First-principles data

Formula, Symmetry, Functional, Result, experiment
Li2 O6 Si1 Te1, "P3̄1c, trigonal", r2SCAN+rVV10, atomic volume 10.1 Å^3/atom, -
I6 Pb1 Pt2, "I4/mcm, tetragonal", r2SCAN+rVV10, formation energy -0.27 eV/atom, -
As6 La1 Mg7 Na1, "R3, rhombohedral", hybrid DFT (HSE06), calculated E_gap 1.83 eV, -
Hf1 Mn5 Ni1, "I4mm, tetragonal", DFT (r2SCAN), calculated E_gap 0.00 eV, -
K2 Pt1 S2, "Immm, orthorhombic", DD-r2SCANH with spin-orbit coupling, difference between the lowest direct and fundamental band gaps (E_dir − Eg) in DD-r2SCANH 0.60 eV, -
Cd1 Ge3 Ir4 Na2, "P4mm, tetragonal", DFT (r2SCAN), calculated E_gap 0.00 eV, -
B1 Cs1 K2 O3, "Pmmn, orthorhombic", G0W0 with the Bethe-Salpeter equation (from r2SCAN), G0W0-BSE energy of the first direct exciton 4.94 eV; calculated excitonic binding energy entering the optical bandgap 0.85 eV, -
Ba2FeReO6, Fm-3m, DFT (r2SCAN), crystal density 7.79 g/cm3; cohesive energy (E_coh) 5.75 eV/atom; D(EF) 0.29 per eV per atom, -
S18Cl2, C2, r2SCAN+D4, crystal density 2.01 g/cm3; decomposition energy ΔEd (compound minus competing phases) 22 meV atom⁻¹, -
H1 Nd1 O1, "P2₁/m, monoclinic", DFT (r2SCAN), crystal density 6.73 g/cm3, -
O2 Se1 Sr4 Te1, "P4mm, tetragonal", r2SCAN+rVV10, atomic volume 25.6 Å^3/atom, -
N1 O2 V2, "C2/m, monoclinic", hybrid DFT (HSE06), electronic band gap at the HSE06 level 1.43 eV, -
Au2 Ba1 F8, "I422, tetragonal", hybrid DFT (HSE06), calculated E_gap 4.53 eV, -
Al1 H4 Li1, "Cc, monoclinic", DFT (r2SCAN), crystal density 0.67 g/cm3; decomposition energy ΔEd (compound minus competing phases) 43 meV atom⁻¹; cohesive energy (E_coh) 2.59 eV/atom, "Al1 H4 Li1 (P21/c): density = 917 kg/m³ (298 K), cohesive energy = 1472.7 kJ/mol (298.15 K, atomisation enthalpy at 298 K)"
MnTaO4, P-1, "derived from a Pourbaix diagram (r2SCAN+rVV10, with tabulated energies of ions and oxides)", "worst-case Pourbaix instability ΔG_pbx normalised per manganese atom (pH = 0, E = 1.23 to 1.8 V) 1.43 eV", -
FeV2O4, I41/amd, DFT (r2SCAN), calculated E_gap 0.00 eV, -